With r2SCAN, we obtain for TaTiMoPd (P4mm) (shear strain of +1.5% between the [100] and [001] directions) a density of states within about 0.2 eV of the Fermi level of 0.726 states/eV per atom, a mean Fermi velocity of 3.623 10⁵ m/s, an energy relative to the unstrained cell of 0.609 meV/atom and a shear stress of 0.811 GPa.

With HSE06, we obtain for α-CuGaO2 (shear strain of +3.38% between the [1-100] and [0001] directions) (remark: doubtful: the k-points may have missed a band edge, or a crossing of bands) a calculated band gap of 2.42 eV. In experiments on unstrained CuGaO2 (R-3m), the band gap is 2.55 eV (powder, optical absorption).

With r2SCAN, we obtain for AlSiSb (P3m1) ((11-20) in-plane biaxial strain of +1.5%) a volume of 26.9 Å³ per atom.

With r2SCAN, we obtain for Fe2Pt3Co7 (C2/m) a magnetic moment of 1.74 μB per atom.

With PBEsol, we obtain for Ta2GaC (R-3m) a formation energy of -0.49 eV per atom.

With SCAN+rVV10, we obtain for HfNbPtS6 (P3m1) a reflectance at 589 nm of 35.66 %, a refractive index at 589 nm of 3.727, an extinction coefficient at 589 nm of 0.909, a refractive index at 193 nm of 2.298 and an extinction coefficient at 193 nm of 1.742.

Calculations on Hf2SnS5Te (P3m1) ((0001) in-plane biaxial strain of +3%) with r²SCAN+D3(BJ) yield a lattice constant a of 3.794 Å, a lattice constant c of 17.89 Å, a density of 5.688 g/cm³, a mean distance to the nearest neighbour of 2.610 Å, a shortest distance from S to its first shell of neighbours of 2.532 Å and a longest distance from S to its first shell of neighbours of 2.609 Å.

With r²SCAN+D3(BJ), we obtain for C36H30O6 (P-1) (remark: doubtful: the cell isn't fully relaxed) a calculated band gap of 1.22 eV.

With PBE0, we obtain for ordered Cd0.5Zn0.5Te (Pna2_1) a calculated band gap of 2.44 eV.

With rVV10, we obtain for V2SnPt2S10 (Cm) (on the lattice of V2SnPt2Se10) a density of states within about 0.4 eV of the Fermi level of 0.470 states/eV per atom, a spin polarisation near the Fermi level of 58.98 % and a largest spin moment on one atom of 1.243 μB.

With vdW-DF-C09, we obtain for EuGe2-type BaSi2 (-1.6% [11-20] uniaxial strain) a density of states within about 0.2 eV of the Fermi level of 0.321 states/eV per atom, a mean Fermi velocity of 5.853 10⁵ m/s, an energy relative to the unstrained cell of 1.690 meV/atom and a uniaxial stress, positive in tension of -1.433 GPa.

With PBEsol+DMFT, we obtain for VZr5C6 (C2/m) a largest lasting moment of a d shell in the paramagnet of 0.161 μB, a largest instantaneous moment of a d shell of 1.734 μB and a mass enhancement of the quasiparticles of 1.080.

With rev-vdW-DF2, we obtain for Cd5PbS3Se3 (P3m1) a formation energy of -0.61 eV per atom.

With PET-OMAD-S (machine-learned potential), we obtain for NbMo (Pm-3m) an elastic Debye temperature of 321.6 K. When Nb0.5Mo0.5 (alloy, bcc, Im-3m) is measured, the Debye temperature is 380 K (calorimetric).

Calculations on ThMn2Si2 (I4/mmm) (spins up-up-down) with HSEsol yield a calculated band gap of 0.00 eV.

Calculations on BaFePtO6 (P-31c) (in the ferromagnetic phase) with LDA yield a calculated band gap of 0.00 eV.

Calculations on BeCdHgTe3 (P3m1) with r2SCAN yield a bulk modulus of 44 GPa.

Calculations on NiAu2 (C2/m) (P = 8 GPa) with PBEsol yield a lattice constant a of 9.258 Å, a lattice constant b of 2.797 Å, a lattice constant c of 7.168 Å, a density of 17.61 g/cm³, a mean distance to the nearest neighbour of 2.528 Å and a shortest distance from Ni to its first shell of neighbours of 2.407 Å.

With PET-OMat-S (machine-learned potential), we obtain for InB6N4As3 (Imm2) a formation energy of 0.09 eV per atom.

With PET-OMat-S+D3(BJ) (machine-learned potential), we obtain for C12H4F4Cl2O2 (P-1) (remark: doubtful: it relaxed to a cell whose proportions differ from the given one's by over 8%; without LO-TO splitting) a highest zone-center phonon of 3140 cm⁻¹.

Calculations on A-La2O3 (shear strain of +3% between the [1-100] and [0001] directions) with r2SCAN yield an energy relative to the unstrained cell of 2.993 meV/atom and a shear stress of 1.951 GPa.

Calculations on Hf3W (Immm) (keeping the Ta3W lattice) with r2SCAN yield a density of states within about 0.2 eV of the Fermi level of 0.990 states/eV per atom, a mean Fermi velocity of 4.241 10⁵ m/s, a shear modulus (Hill average) of 75.02 GPa, a Young's modulus (Hill average) of 201.0 GPa, a Poisson's ratio (Hill average) of 0.340 and a longitudinal speed of sound in a polycrystal of 4.250 km/s.

Calculations on Pt2Pd3Cu (P4/mmm) (+1.6% [100] uniaxial strain) with r²SCAN+D3(BJ)-ATM yield a calculated band gap of 0.00 eV.

With HSE06+D3, we obtain for C5H6N2O4 (P-1) (P = 6 GPa) a longest distance from C to its first shell of neighbours of 1.301 Å and a change in volume of -19.23 %.